With HSE, we obtain for Tl2CeAg2S4 (space group C2/m) a ΔE_f of -0.81 eV atom⁻¹.

Calculations on CaCN2 (space group R-3m) with HSE yield a ΔE_f of -0.90 eV atom⁻¹. Experimentally, it has a formation enthalpy of -84 kcal/mol, or -0.911 eV/atom (298 K).

With r²SCAN, we obtain for ScZr5N4 (space group C2/m) a ΔE_f of -1.60 eV atom⁻¹.

With r²SCAN, we obtain for TiNb5 (space group Cmmm) a ΔE_f of 0.02 eV atom⁻¹.

With r²SCAN, we obtain for Fe3Pt (space group Fm-3m) a ΔE_f of -0.18 eV atom⁻¹.

With r²SCAN, we obtain for Ce6NbO12 (space group R-3) a ΔE_f of -3.64 eV atom⁻¹.

Calculations on NiMnP2O7 (space group C2) with r2SCAN+U yield a ΔE_f of -2.28 eV atom⁻¹.

Calculations on Ge3Te4 (space group R-3m) with r²SCAN yield a ΔE_f of -0.01 eV atom⁻¹.

With r2SCAN+U, we obtain for ScCrAsO6 (space group Cc) a ΔE_f of -2.34 eV atom⁻¹.

Calculations on Pt3Bi4Te2 (space group P31m) with r2SCAN+rVV10 yield a ΔE_f of -0.31 eV atom⁻¹.

Calculations on stannite CuZn2InS4 with HSE yield a ΔE_f of -0.80 eV atom⁻¹.

Calculations on monoclinic ZrO2 with r2SCAN+rVV10 yield a ΔE_f of -3.80 eV atom⁻¹. In the lab, ZrO2 (P21/c) shows a formation enthalpy of -258.1 kcal/mol (monoclinic).

Calculations on Pd6Au3In (space group P2_1/m) with r²SCAN yield a ΔE_f of -0.24 eV atom⁻¹.

Calculations on Ag3SnTe3 (space group R-3) with HSE yield a ΔE_f of -0.14 eV atom⁻¹.

Calculations on Ge2As2Se5 (space group P-3m1) with rev-vdW-DF2 yield a ΔE_f of -0.17 eV atom⁻¹.

With r²SCAN, we obtain for Y3Te2 (space group R-3m) a ΔE_f of -1.19 eV atom⁻¹.

Calculations on rock-salt PbSe (space group Fm-3m) with HSE06+D3 yield a ΔE_f of -0.61 eV atom⁻¹. As measured, it has a formation enthalpy of -102.93 kJ/mol.

With r2SCAN+rVV10, we obtain for CuIn2PS2 (space group I-4m2) a ΔE_f of -0.52 eV atom⁻¹.

Calculations on Y2GaTe (space group R-3m) with HSE yield a ΔE_f of -1.09 eV atom⁻¹.

Calculations on Pr2PdGa7 (space group P-4m2) with r²SCAN yield a ΔE_f of -0.64 eV atom⁻¹.

Calculations on Tb3RhGe3 (space group C2/m) with r²SCAN yield a ΔE_f of -1.02 eV atom⁻¹.

With r2SCAN+rVV10, we obtain for RbPO3 (space group Pnma) a ΔE_f of -2.47 eV atom⁻¹. As measured, RbPO3 (P21/c) has a formation enthalpy of -1237 kJ/mol (298.15 K, National Bureau of Standards evaluation of decomposition pressures).

With r²SCAN, we obtain for YScS2 (space group R-3m) a ΔE_f of -2.18 eV atom⁻¹.

With HSE, we obtain for HgCdS2 (space group Pna2_1) a ΔE_f of -0.51 eV atom⁻¹.

With r²SCAN, we obtain for Y6MnSi2S14 (space group P3) a ΔE_f of -1.88 eV atom⁻¹.

With r2SCAN+rVV10, we obtain for Mg2HgSe3 (space group Cc) a ΔE_f of -1.03 eV atom⁻¹.

Calculations on ScMg3Rh4 (space group R-3m) with r²SCAN yield a ΔE_f of -0.68 eV atom⁻¹.

With r²SCAN, we obtain for MnPd3Ge2 (space group Pnma) a ΔE_f of -0.47 eV atom⁻¹.

Calculations on LiLa4GaO8 (space group Cmmm) with HSE yield a ΔE_f of -3.07 eV atom⁻¹.

With r²SCAN, we obtain for ErMn2Si2 (space group I4/mmm) a ΔE_f of -0.64 eV atom⁻¹.

With r2SCAN+rVV10, we obtain for ThZrSb (space group I4/mmm) a ΔE_f of -0.80 eV atom⁻¹.

With r²SCAN, we obtain for melilite-type Ba2MgGe2O7 a ΔE_f of -2.60 eV atom⁻¹.